Within DFT (r2SCAN), Nd2GeO5 (P21/c) is found to have a volume per atom of 15 Å³/atom.

niobium pentoxide (P21/c, no. 14) was studied in DFT (r2SCAN), where its shear modulus equals 61 GPa and its Young modulus equals 159 GPa. Measurements on Nb2O5 (P2/m) find a shear modulus of 58.5 GPa (polycrystal, 295 K, sonic resonance). Measurements on Nb2O5 (phase not stated) find a Young's modulus of 171 GPa (ceramic, 298 K, extrapolated to zero porosity).

anatase hafnium oxide (I41/amd, no. 141) was studied in the RPA on formation and cohesion (on r²SCAN's orbitals), where its formation energy in the random phase approximation equals -3.73 eV per atom and its RPA cohesive energy equals 7.48 eV per atom. Measurements on HfO2 (phase not stated) find a formation enthalpy of -1136 kJ/mol and a cohesive energy of 7.815 eV per atom (heats of formation).

The (10-12) surface plane of Ni3Ga2GeSi3 (P3m1, no. 156) (spin-paired calculation) was studied in DFT (r2SCAN), where its surface formation energy equals 1.2 J m⁻².